Calculated properties

DFT-PBEsol run on beta-cesium tin iodide finished: calculated smallest direct gap = 0.557 eV
GW (G0W0@PBE) run on Ga₂InN₃ (space group P3m1) finished: calculated smallest direct gap = 1.134 eV
HSE06@PBE run on WMoS₄, two-dimensional (2D) nanosheet, ε_xx = +3.2%, other strain components zero, x ∥ shortest lattice vector finished: calculated smallest direct gap = 2.197 eV
DFT-PBEsol run on Y₃LuO₆ (space group R3), +3.6% equibiaxial strain in (0001) finished: calculated smallest direct gap = 3.640 eV
LAK run on Si₂GeO₆ (space group C222), uniaxial strain ε = +2.4% along [100] finished: calculated smallest direct gap = 5.306 eV
HSE06@PBE run on MoSSe (space group P3m1) finished: calculated smallest direct gap = 1.188 eV
PBE0@PBE run on Ge₂Si (space group I4̄m2), +2% equibiaxial strain in (110) finished: calculated smallest direct gap = 1.624 eV
HSE06@PBE run on LaLuGeI₂, two-dimensional (2D) nanosheet finished: calculated smallest direct gap = 0.949 eV
DFT-PBE run on InGaS₂, two-dimensional (2D) nanosheet, biaxial strain ε_∥ = +2% finished: calculated smallest direct gap = 1.538 eV
GW (G0W0@PBE) run on GeSi₅C₆ (space group P31m) finished: calculated smallest direct gap = 3.169 eV
DFT-HSE06 run on rock salt tin telluride (space group Fm3̄m), +1.5% equibiaxial strain in (001) (remark: doubtful: the gap is so narrow that the bands may be crossed or inverted) finished: calculated smallest direct gap = 0.136 eV; vs measured: unstrained SnTe (rock salt, Fm-3m): band gap = 0.18 eV
DFT (LDA) run on α-HGaO2 (space group Pnma), +1.5% uniaxial strain along [010] finished: calculated smallest direct gap = 3.524 eV; vs measured: HGaO2 (Pnma): band gap = 4.9 eV (nanostructure, UV-vis absorption)